Q: What does DFT-r2SCAN give for the (110) surface of rock-salt KCl in Fm-3m (13.3 Å film)?
A: The ionization energy is 6.07 eV.
Measurements on KCl (Fm-3m) find an ionisation energy of 8.6 eV (slow-electron absorption).

Task: estimate the DFT-r2SCAN result for antimony on the tellurium site (Sb_Te) (next to 3 W) in TaW3S6Te2 in P3m1 (with 12.5% antimony) (remark: doubtful).
Answer: near-Fermi-level density of states (DOS, window half-width ≈ 0.4 eV) 0.324 states/eV per atom

Task: estimate the PET-OMAD-S (machine-learned potential) result for Al5InP6 in P31m.
Answer: bulk elastic modulus 79 GPa

Task: estimate the SevenNet-0 (machine-learned potential) result for the (110) surface of rock-salt PbSe in Fm-3m (8.8 Å film).
Answer: surface energy 0.23 J/m^2

Task: estimate the DFT-PBE result for ordered Ga0.6Al0.4P0.2Sb0.6As0.2 in Cm (remark: doubtful: the gap is so narrow that the bands may be inverted).
Answer: CBM effective mass 0.04 mₑ

Q: What does DFT (LDA) give for In2BP2As in I-4m2?
A: The near-Fermi-level density of states (DOS, window half-width ≈ 0.4 eV) is 0.105 states/eV per atom.

Task: estimate the HSE06@PBE result for Cd3InGaSnO8 in Cm.
Answer: calculated energy band gap 1.95 eV

Task: estimate the DFT-r2SCAN result for the (11-20) surface plane of ordered MgS0.5Se0.5 in R3m (6.2 Å thin film).
Answer: ionization energy 6.20 eV

Task: estimate the DFT-PBEsol result for the (001) surface plane of cubic titanium(IV) sulfide (9.8 Å thin film) (remark: doubtful: it includes the strain energy of another functional's geometry).
Answer: surface energy 0.49 J/m^2

Q: What does optB88-vdW give for zinc-blende indium(III) antimonide?
A: The bulk elastic modulus is 38 GPa.
When InSb (F-43m) is measured, the bulk modulus is 47 GPa (zincblende).

Q: What does DFT-PBEsol give for NbSi3C4 in P3m1?
A: The bulk elastic modulus is 211 GPa.

Task: estimate the PET-MAD-S 1.6 (machine-learned potential) result for the (110) surface plane of HfSnS4 in Imma (10.2 Å thin film).
Answer: surface energy 0.52 J/m^2

Q: What does DFT-PBEsol give for the (10-11) surface plane of AuInSn in R-3m (8.0 Å thin film)?
A: The near-Fermi-level density of states (DOS, window half-width ≈ 0.2 eV) is 0.342 states/eV per atom.

Task: estimate the DFT-PBE result for the (10-10) surface plane of wurtzite zinc sulphide in P6_3mc (9.8 Å thin film).
Answer: CBM depth below vacuum 3.59 eV
Measurements on ZnS (cubic, F-43m) find an electron affinity of 3.9 eV (298 K).

Q: What does AM05 give for W3Ag2 in Fmmm?
A: The near-Fermi-level density of states (DOS, window half-width ≈ 0.2 eV) is 0.542 states/eV per atom.

Q: What does vdW-DF give for the (111) surface plane of L12 Fe3Ni (6.0 Å thin film)?
A: The vacuum work function is 4.77 eV.

Task: estimate the r2SCAN+SOC result for the neutral tantalum vacancy (V_Ta) in ordered Ta0.5Nb0.5C in R-3m (supercell size: 28 atoms).
Answer: near-Fermi-level density of states (DOS, window half-width ≈ 0.4 eV) 0.270 states/eV per atom

Q: What does WC give for the neutral zirconium vacancy (V_Zr) in Li2ZrTeO6 in R3 (supercell size: 40 atoms)?
A: The total spin moment ms of the cell is 4 Bohr magnetons and the largest atomic spin magnetic moment is 0.382 Bohr magnetons.

Q: What does PBE+D3(BJ) give for diamond-cubic Ge in Fd-3m?
A: The near-Fermi-level density of states (DOS, window half-width ≈ 0.4 eV) is 0.035 states/eV per atom.

Task: estimate the PET-OMAD-S (machine-learned potential) result for neutral antisite S on the Re sublattice in MoRe<sub>3</sub>S<sub>4</sub>Te<sub>4</sub> in R3m, No. 160 (48-atom cell, from the pure elements).
Answer: formation energy 2.69 eV

Q: What does DFT (LDA) give for a 2D sheet of boron nitride in P-6m2 (4 monolayers)?
A: The calculated minimum direct band gap is 4.279 eV.
Measurements on BN (hexagonal (h-BN), P63/mmc) find a smallest direct gap of 6.45 eV (film, doped, 300 K, photocurrent excitation spectroscopy).

Q: What does PET-OMAD-S+D3(BJ) (machine-learned potential) give for the (11-20) surface of KCaCO3F in P-6m2 (12.9 Å film)?
A: The surface energy is 0.68 J/m^2.

Q: What does DFT-PBE give for BaAu2PbO4 in C2/m?
A: The mean atomic volume is 20.2 Å^3/atom.

Q: What does DFT (LDA) give for the (010) surface plane of Ta3Ti in Cmmm (4.7 Å thin film)?
A: The vacuum work function is 4.28 eV.